{"compound": "lithium niobate-type zinc metagermanate", "system": "(11-20) surface plane, 10.1 Å thick", "method": "PBEsol+D3", "electron affinity χ [eV]": 5.86}
{"compound": "KYS2", "space_group": "R-3m", "system": "(11-20) surface, 10.1 Å film", "method": "DFT-PBE", "electron affinity χ [eV]": 2.41}
{"compound": "α-germanium(II) telluride", "system": "(11-20) surface plane, 16.6 Å thick", "experiment": "GeTe (R3m): electron affinity = 4.2 eV (2e+20 carriers per cm³, from Al-Al2O3-GeTe junction, tunnelling)", "method": "DFT-PBEsol", "electron affinity χ [eV]": 4.14}
{"compound": "ilmenite-type LiTaO3", "space_group": "R-3", "system": "(0001) surface, 4.8 Å film", "method": "DFT-PBE", "electron affinity χ [eV]": 2.09}
{"compound": "Ge2Bi3SbTe8", "space_group": "Pm", "system": "sheet, 1 layer", "method": "DFT (LDA)", "electron affinity χ [eV]": 4.48}
{"compound": "Ba2PCl", "space_group": "R-3m", "system": "(11-20) surface, 4.6 Å film", "method": "DFT-PBEsol", "electron affinity χ [eV]": 1.61}
{"compound": "HgZrS3", "space_group": "R-3c", "system": "(11-20) surface, 9.9 Å film", "method": "DFT-PBEsol", "electron affinity χ [eV]": 5.13}
{"compound": "CuYOS", "space_group": "R3m, No. 160", "system": "(11-20) surface plane, 11.4 Å thick", "method": "HSEsol", "electron affinity χ [eV]": 2.14}
{"compound": "RbO3Br", "space_group": "R3m, No. 160", "system": "(11-20) surface plane, 12.3 Å thick", "method": "DFT-PBEsol", "electron affinity χ [eV]": 2.57}
{"compound": "zinc-blende ZnS", "space_group": "F-43m", "system": "(110) surface, 7.6 Å film", "experiment": "electron affinity = 3.8 eV ((110) face, photoemission ionisation energy minus band gap)", "method": "r²SCAN+rVV10", "electron affinity χ [eV]": 3.36}
{"compound": "boron nitride", "space_group": "Fmm2, No. 42", "system": "isolated sheet, 3L", "experiment": "BN (cubic, F-43m): electron affinity = -0.3 eV", "method": "DFT (LDA)", "electron affinity χ [eV]": 2.35}
{"compound": "Na2LiGaAs2", "space_group": "Cmce, No. 64", "system": "(1 1 0) surface plane, 9.2 Å thick", "method": "DFT-PBE", "electron affinity χ [eV]": 3.37}
{"compound": "tetragonal indium(II) telluride", "system": "(1 0 1) surface plane, 8.3 Å thick", "method": "rev-vdW-DF2", "electron affinity χ [eV]": 4.07}
{"compound": "MgIn2Se4", "space_group": "R-3m", "system": "sheet, 2 layers", "method": "DFT-PBE", "electron affinity χ [eV]": 4.65}
{"compound": "InGa2PAs2", "space_group": "P3m1, No. 156", "system": "(11-20) surface plane, 8.1 Å thick", "method": "DFT (r2SCAN)", "electron affinity χ [eV]": 3.92}
{"compound": "δ-gallium monoselenide", "system": "isolated sheet, 4L", "experiment": "GaSe (phase not stated): electron affinity = 3.35 eV", "method": "r²SCAN+D3(BJ)", "electron affinity χ [eV]": 3.76}
{"compound": "aluminum orthoniobate", "space_group": "Pbcn, No. 60", "system": "(0 1 0) surface plane, 11.3 Å thick", "method": "DFT (r2SCAN)", "electron affinity χ [eV]": 3.91}
{"compound": "HfZrS4", "space_group": "C2/m, No. 12", "system": "isolated sheet, 2L", "method": "optB86b-vdW", "electron affinity χ [eV]": 5.45}
{"compound": "Ga3PAsSb", "space_group": "Imm2, No. 44", "system": "(1 0 0) surface plane, 8.1 Å thick", "method": "DFT-PBE", "electron affinity χ [eV]": 4.02}
{"compound": "Hf2Sn2S3Se5", "space_group": "Cm, No. 8", "system": "isolated sheet, 1 monolayer", "method": "r²SCAN+D3(BJ)", "electron affinity χ [eV]": 5.13}
{"compound": "Cd5S2Se2Te", "space_group": "I-4m2, No. 119", "system": "(1 0 0) surface plane, 4.3 Å thick", "method": "DFT (r2SCAN)", "electron affinity χ [eV]": 3.70}
{"compound": "BiSbTe3", "system": "Bi(Sb)^{0} defect in a sheet, 20-site supercell", "method": "DFT (LDA)", "electron affinity χ [eV]": 4.73}
{"compound": "SnSi5", "space_group": "Imm2, No. 44", "system": "(0 1 0) surface plane, 17.8-Å-thick slab passivated with hydrogen", "method": "DFT-PBEsol", "electron affinity χ [eV]": 3.85}
{"compound": "SnSeS", "space_group": "Imma, No. 74", "system": "(1 1 0) surface plane, 5.3 Å thick", "method": "DFT (r2SCAN)", "electron affinity χ [eV]": 4.67}
{"compound": "Sn2BiNbO6", "space_group": "R3, No. 146", "system": "isolated sheet, 1 monolayer", "method": "rev-vdW-DF2", "electron affinity χ [eV]": 2.90}
{"compound": "villiaumite (sodium fluoride)", "system": "(0 0 1) surface plane, 11.6 Å thick", "method": "DFT-PBEsol", "electron affinity χ [eV]": 1.03}
{"compound": "4H-carborundum", "system": "(10-10) surface plane, 5.3-Å-thick slab passivated with hydrogen", "method": "PBE0@PBE", "electron affinity χ [eV]": 1.20}
{"compound": "NaCl-type rubidium bromide", "system": "(1 1 0) surface plane, 7.4 Å thick", "method": "DFT (LDA)", "electron affinity χ [eV]": 2.13}
{"compound": "NaSbTe2", "space_group": "P3m1, No. 156", "system": "(11-20) surface plane, 10.4 Å thick", "method": "DFT-PBEsol", "remark": "doubtful: the cells may differ in a second way, such as a distortion that only some of them made, so their differences needn't come from the stated change", "electron affinity χ [eV]": 4.33}
{"compound": "2H-SnS2", "space_group": "P-3m1", "system": "sheet, 2 layers", "experiment": "SnS2 (P-3m1): electron affinity = 4.24 eV", "method": "HSE06@PBE", "electron affinity χ [eV]": 4.93}
{"compound": "alpha-quartz BeF2", "space_group": "P3121", "system": "(0001) surface, 8.7 Å film", "method": "PBE0@PBE", "electron affinity χ [eV]": 1.72}
{"compound": "hexagonal cadmium monosulfide", "system": "(11-20) surface plane, 4.1 Å thick", "experiment": "CdS (P63mc): electron affinity = 4.8 eV (single crystal, photoemission)", "method": "HSE06@PBE", "electron affinity χ [eV]": 3.52}